PET-OMat-S (machine-learned potential) predicts that cobalt monoselenide (CoSe) (space group P6_3/mmc) (at 3 gigapascals) (remark: without LO-TO splitting) has a top zone-centre optical mode of 236 cm-1. SevenNet-0 (machine-learned potential) gives CoFeF4 (space group Cmmm) (remark: without LO-TO splitting) a top zone-centre optical mode of 454 cm-1. GGA-PBE predicts that trilithium bismuthide (Li3Bi) (space group P6_3/mmc) (uniaxial strain ∥ [0001]: -0.8%) (remark: without LO-TO splitting) has a top zone-centre optical mode of 405 cm-1. r2SCAN+D3(BJ)-ATM predicts that C (space group Fd-3m) (+3% biaxial strain in the (001) plane) (remark: without LO-TO splitting) has a top zone-centre optical mode of 1280 cm-1. Measurements on unstrained C (diamond, Fd-3m) find a highest zone-centre phonon of 1332 cm⁻¹ (single crystal, Raman). r2SCAN+rVV10 gives TaTe2 (space group R-3m) (+3% uniaxial strain along [11-20]) (remark: without LO-TO splitting) a top zone-centre optical mode of 215 cm-1. GGA-PBEsol predicts that SnC (space group Fm-3m) (remark: without LO-TO splitting) has a top zone-centre optical mode of 261 cm-1. GGA-PBEsol gives AuAl (space group Fd-3m) (lattice fixed to that of LiAl) (remark: without LO-TO splitting) a top zone-centre optical mode of 247 cm-1. GFN1-xTB (tight binding) gives ordered In0.5Ga0.5N (space group P3m1) (uniaxial strain ∥ [11-20]: -0.5%) (remark: without LO-TO splitting) a top zone-centre optical mode of 466 cm-1. Tersoff (force field) gives ordered Ge0.25Si0.75 (space group P3m1) (under biaxial strain of +1% in the (10-10) plane) (remark: without LO-TO splitting) a top zone-centre optical mode of 512 cm-1. As measured, Ge0.25Si0.75 (diamond-type random alloy, Fd-3m) has a highest zone-centre phonon of 502 cm⁻¹ (film, 300 K, Raman scattering). SevenNet-0 (machine-learned potential) gives SrPbSn2O6 (space group I-42m) (remark: without LO-TO splitting) a top zone-centre optical mode of 714 cm-1. PET-MAD-S 1.6+D3(BJ) (machine-learned potential) gives InSb3Se2Te4 (space group Pm) (remark: without LO-TO splitting) a top zone-centre optical mode of 187 cm-1. LDA gives WS2 (space group P63/mmc) (+3% uniaxial strain along [1-100]) (remark: without LO-TO splitting) a top zone-centre optical mode of 437 cm-1. In experiments on unstrained WS2 (P63/mmc), the highest zone-centre phonon is 438.3 cm⁻¹ (powder, 300 K, infrared reflectance). PET-MAD-S 1.6 (machine-learned potential) predicts that GaInB2N4 (space group P4/mmm) (remark: without LO-TO splitting) has a top zone-centre optical mode of 860 cm-1. EAM (force field) predicts that Fe3Ag (space group Pm-3m) (remark: without LO-TO splitting) has a top zone-centre optical mode of 224 cm-1. GGA-PBEsol predicts that barium triselenide (BaSe3) (space group P-42_1m) (under biaxial strain of +0.75% in the (001) plane) (remark: without LO-TO splitting) has a top zone-centre optical mode of 241 cm-1. LDA gives TlInP2 (space group R3m) (under biaxial strain of +2% in the (11-20) plane) (remark: without LO-TO splitting) a top zone-centre optical mode of 307 cm-1. PET-OMAD-S (machine-learned potential) predicts that niobium monophosphide (NbP) (space group P6_3/mmc) (remark: without LO-TO splitting) has a top zone-centre optical mode of 387 cm-1. As measured, NbP (I41md) has a highest zone-centre phonon of 391 cm⁻¹ (single crystal, Raman at room temperature). r²SCAN predicts that AlB2-type HfB2 (space group P6/mmm) (-0.8% uniaxial strain along [0001]) (remark: without LO-TO splitting) has a top zone-centre optical mode of 814 cm-1. GGA-PBEsol gives MgZnO2 (space group Cm) (at 12 GPa) (remark: without LO-TO splitting) a top zone-centre optical mode of 628 cm-1. PET-OMAD-S (machine-learned potential) gives ordered Al0.5Ga0.5As (space group P-4m2) (lattice fixed to that of AlGaP2) (remark: without LO-TO splitting) a top zone-centre optical mode of 413 cm-1. GGA-PBEsol gives ordered In0.75Ga0.25Te (space group I422) (remark: without LO-TO splitting) a top zone-centre optical mode of 183 cm-1. PET-OMat-S (machine-learned potential) gives Ge3S2Se (space group I4/mmm) (remark: without LO-TO splitting) a top zone-centre optical mode of 188 cm-1. PET-MAD-S 1.6 (machine-learned potential) predicts that K2TaSbO6 (space group P4/mmm) (remark: without LO-TO splitting) has a top zone-centre optical mode of 812 cm-1. MACE-MPA-0+D3(BJ) (machine-learned potential) gives Cd2HgZn3Se6 (space group P3m1) (remark: without LO-TO splitting) a top zone-centre optical mode of 224 cm-1. CHGNet 0.3.0 (machine-learned potential) gives NaLaRuTaO6 (space group F-43m) (remark: without LO-TO splitting) a top zone-centre optical mode of 852 cm-1. GGA-PBEsol predicts that zinc monoxide (ZnO) (space group F-43m) (uniaxial strain ∥ [111]: +3%) (remark: without LO-TO splitting) has a top zone-centre optical mode of 378 cm-1. When unstrained ZnO (P63mc) is measured, the highest zone-centre phonon is 551.7 cm⁻¹ (single crystal, 10 K, inelastic neutron scattering). SevenNet-0 (machine-learned potential) predicts that HfTa3C4 (space group Pm-3m) (+1% biaxial strain in the (111) plane) (remark: without LO-TO splitting) has a top zone-centre optical mode of 579 cm-1. SevenNet-l3i5 (machine-learned potential) gives Sn2BiTaO6 (space group Fm-3m) (remark: without LO-TO splitting) a top zone-centre optical mode of 798 cm-1. r²SCAN predicts that GaAl2B2As5 (space group Imm2) (remark: without LO-TO splitting) has a top zone-centre optical mode of 614 cm-1. MACE-MPA-0 (machine-learned potential) gives CoNiAl2 (space group P4/mmm) (at 4 gigapascals) (remark: without LO-TO splitting) a top zone-centre optical mode of 389 cm-1. Stillinger-Weber (force field) predicts that a sheet of MoSe2 (+1% biaxial strain in its plane) (remark: without LO-TO splitting) has a top zone-centre optical mode of 404 cm-1. MACE-MPA-0 (machine-learned potential) predicts that LaNbS4 (space group I-4m2) (remark: without LO-TO splitting) has a top zone-centre optical mode of 319 cm-1.